Measurements on ThCl4 (I41/amd) find a = 8.473, c = 7.468 Å (tetragonal) and a density of 4.59 g/cm³ (tetragonal). Within r2SCAN meta-GGA, β-thorium chloride is found to have a unit-cell parameter a of 8.541 Å, a lattice parameter c of 7.600 Å, a volumetric mass density of 4.479 g/cc, an average nearest-neighbor distance of 2.731 Å and a Th–neighbour distance averaged over the 8 closest atoms of 2.830 Å.
Within PET-OMAD-S (machine-learned potential), HgSn2Se2Te in P3m1 (remark: without LO-TO splitting) is found to have a highest-frequency Γ mode without LO–TO splitting of 137 cm^-1.
AgCuAl in Fmmm was studied in HSE06 hybrid DFT, where its computed VBM–CBM gap equals 0.0 eV.
Within r2SCAN meta-GGA, Cd2Zn4TeSSe4 in P1 is found to have a bulk modulus K of 59 GPa.
Measurements on La2O3 (Ia-3) find a volume of 18.62 Å³/atom (diffraction). Within DFT-LDA, hexagonal La2O3 in P-3m1 is found to have a mean atomic volume of 16 Å³/atom.
AgZnGe in F-43m was studied in AM05, where its electronic density of states near the Fermi level (within about 0.2 eV) equals 0.330 states/eV per atom and its mean carrier speed at the Fermi energy equals 10.83 10⁵ m/s.
Ag2B in P-3m1 was studied in PET-OMat-S (machine-learned potential), where its min. optical phonon freq. at Γ (imag. as negative) equals 35.66 cm^-1.
Within SevenNet-l3i5 (machine-learned potential), Sc3GaN4 in Cmmm is found to have a mean atomic volume of 11 Å³/atom.
GaAlWO6 in P-31c was studied in r2SCAN meta-GGA, where its ε(0) equals 32.
HgSb2Se2Cl2 in C2/m (ε_biax = +2.4% in the (001) plane) was studied in PET-OMAD-S+D3(BJ) (machine-learned potential), where its E_strain equals 4.430 meV/atom and its mean in-plane normal stress in the tension-positive convention equals 0.944 GPa.
MgScCoNi3 in R3m was studied in r2SCAN meta-GGA, where its magnetization M equals 0.4 μ_B/atom.
NaLi2Nb3O6 in Cm was studied in GW (G0W0@HSE06), where its computed VBM–CBM gap equals 2.6 eV.
When unstrained Ga2S3 (γ, F-43m) is measured, the electronic permittivity is 5.8 (298 K, infrared reflectivity). Within r2SCAN meta-GGA, alpha′-digallium trisulfide in Cc (ε_biax = -1.2% in the (001) plane) is found to have a min. optical phonon freq. at Γ (imag. as negative) of 73.64 cm^-1, a mean electronic dielectric constant ε_∞ of 5.547 and a zero-frequency electronic refractive index (directional average) of 2.355.
germanium carbide (GeC) in Ama2 was studied in rev-vdW-DF2, where its electronic density of states near the Fermi level (within about 0.4 eV) equals 0.236 states/eV per atom.
Sc6In3PN2 in C2/m was studied in PET-OMat-S (machine-learned potential), where its isotropic aggregate V_S equals 3.299 km s⁻¹ and its elastic-constant Debye temperature T_D equals 408.4 K.
Within DFT-LDA, Rb2CdZnP2 in P-6m2 (remark: doubtful: the gap is so narrow that the bands may be inverted) is found to have an average electron effective mass of 0.07 m_0.